Sb₄Te₂Se in No. 166 by r2SCAN+D4 => E_f -0.13 eV per atom
NiZn₂SeO₆ in No. 146 by r2SCAN+U => calculated density 6.05 g/cm³, E_hull (compound itself excluded from the hull) 59 meV per atom
K₂Sb₄O₁₁(001) surface in No. 12 by r²SCAN => specific surface energy 0.83 J m⁻²
rutile tin(IV) oxide in No. 136 by r²SCAN => average screening contribution to the O 1s shift 1.66 eV
Ni₄LiO₅ in No. 87, wavelength: 633, thickness: 10 by r2SCAN+U, from the optical spectrum => plasma frequency ωp of the free electrons 1.77 eV
Cd₂Mg₂TeSe₃ in No. 5 by Meep, on r2SCAN+rVV10 with the gap of HSE06 => metalens zone efficiency at 633 nm 56.1 %
Y2B4C in Pbam, (411) surface by r²SCAN => specific surface energy 1.69 J m⁻²
HfZrGe4 in Amm2 by r²SCAN => total magnetic moment per atom 0.00 μB per atom
FeGa2Al6 in P-1 by r²SCAN => calculated density 4.24 g/cm³, E_hull (compound itself excluded from the hull) 127 meV per atom, cohesive energy Ec 3.52 eV per atom, DOS at EF 0.36 per eV per atom
Cr₂BaO₄ in No. 59 by r2SCAN+U => shear modulus 51 GPa, Young's modulus of elasticity 135 GPa
BaZr4Te8 in R-3m by GGA-PBEsol => line resistivity at 8 nm linewidth and 300 K (square cross-section) 101.4 uOhm cm
Ca₅Ge₃ in No. 140 by r²SCAN => bulk modulus K 41 GPa
BeK₄As₂ in No. 166 by HSE => total magnetic moment per atom 0.00 μB per atom
ordered Sn₀.₈₇₅Ge₀.₁₂₅O₂ in No. 71 by r²SCAN => r2SCAN phonon thermal conductivity in the a direction at 300 K from Boltzmann transport theory 25.40 W/mK, κL along b at 300 K (r2SCAN, phonon BTE) 24.66 W/mK, r2SCAN BTE lattice thermal conductivity along c at 300 K 29.01 W/mK, thermal-conductivity-weighted median phonon mean free path at 300 K from r2SCAN BTE calculations 74.6 nm, directionally averaged lattice thermal conductivity κl at 300 K for a monoisotopic composition (Peierls–Boltzmann equation, r2SCAN) 27.40 W/mK, four-phonon (4ph) share of scattering among the phonons responsible for heat transport at 300 K from the Peierls–Boltzmann equation in r2SCAN 3.4 %
GaCuEr₂ in No. 123 by anisotropic Eliashberg theory in r2SCAN => Tc within anisotropic Migdal-Eliashberg theory at the r2SCAN level 0.7 K
Ni₃Ta₂Se₈ in No. 55 by perturbation theory (r2SCAN) => high-frequency dielectric constant used as input to AMSET 14.5
TaScGe in No. 129 by r²SCAN => calculated energy gap 0.00 eV
MoBi₂O₆ in No. 64 by r²SCAN => V/N 13.4 Å³/atom [observed: MoBi2O6 (Pca21): volume = 13.59 Å³/atom (diffraction)]
AgOF(11-1) surface in No. 2 by r²SCAN => specific surface energy 0.24 J m⁻²
InCuGeSe₄ in No. 82 by HSE => calculated minimum direct band gap 1.73 eV, calculated band gap including spin-orbit coupling 1.63 eV [observed: InCuGeSe4 (tetragonal): band gap = 1.26 eV]
La2ReO5 in I4/m, gap: HSE06, wavelength: 589, thickness: 500 by r2SCAN with independent particles and HSE06's gap => polarization anisotropy of the absorption onset 0.01 eV, absorption coefficient at 589 nm 0.00 per μm, theoretical maximum solar cell efficiency for a film 500 nm thick 13.2 %, electronic contribution to the relative permittivity at the independent-particle level 5.15
PmHg2Te in Cmcm by isotropic Eliashberg theory in r2SCAN => isotropic Eliashberg Tc 1.9 K
B11 AgTi by r²SCAN => E_f -0.03 eV per atom [observed: formation enthalpy = -3.199 kJ/mol (powder, direct synthesis calorimetry)]
LiBeAs in P4/nmm by r2SCAN with the gap of HSE06, with independent particles => highest principal refractive index n_max (1550 nm) 2.98
Mo₂VTi₂ in No. 139 by r²SCAN => calculated density 7.22 g/cm³, E_hull (compound itself excluded from the hull) 74 meV per atom, cohesive energy Ec 5.09 eV per atom, DOS at EF 1.19 per eV per atom
Au2InGa2 in P-3m1 by r2SCAN+rVV10 => bulk modulus K 82 GPa
Sr₄SbAsO in No. 129 by HSE => calculated energy gap 1.69 eV
LuAM (LuAM) by r2SCAN+rVV10 => calculated energy gap 4.51 eV
ZrHfPb₂O₆(02-21) surface in No. 146 by r²SCAN => specific surface energy 1.11 J m⁻²
Ag2ZnSiO4 in Pc by r²SCAN => total magnetic moment per atom 0.00 μB per atom
ordered In₁.₅Al₀.₅O₃ in No. 148 by r²SCAN => r2SCAN phonon thermal conductivity in the a direction at 300 K from Boltzmann transport theory 13.59 W/mK, κL along b at 300 K (r2SCAN, phonon BTE) 13.59 W/mK, r2SCAN BTE lattice thermal conductivity along c at 300 K 11.21 W/mK, thermal-conductivity-weighted median phonon mean free path at 300 K from r2SCAN BTE calculations 129.2 nm, directionally averaged lattice thermal conductivity κl at 300 K for a monoisotopic composition (Peierls–Boltzmann equation, r2SCAN) 12.81 W/mK, four-phonon (4ph) share of scattering among the phonons responsible for heat transport at 300 K from the Peierls–Boltzmann equation in r2SCAN 2.9 %
magnesium aluminium oxide in No. 227, temperature: 300 by Boltzmann equation in PET-MAD, on a structure that the potential relaxed and DFT didn't => coherence (tunnelling) conductivity normalised to total κL at 300 K (BTE, MLIP force constants) 3.41 %, τ_4ph⁻¹/τ_tot⁻¹ for heat-carrying phonons at T = 300 K (machine-learned potential, Boltzmann equation) 2.4 %, phonon mean free path at which the normalized cumulative κL reaches 0.5 (BTE with an MLFF, T = 300 K) 69.9 nm, lattice contribution to the a-axis thermal conductivity at 300 K (MLFF + BTE) 33.51 W/mK, lattice thermal conductivity along the b axis at 300 K from the Boltzmann transport equation with a machine-learning potential 33.51 W/mK, phonon thermal conductivity along the c axis at 300 K from the BTE with an ML potential 33.51 W/mK [observed: thermal conductivity = 14.6 W/(m K) (spinel, 300 K), thermal conductivity = 0.15 W/(cm K) (spinel, single crystal, 298 K)]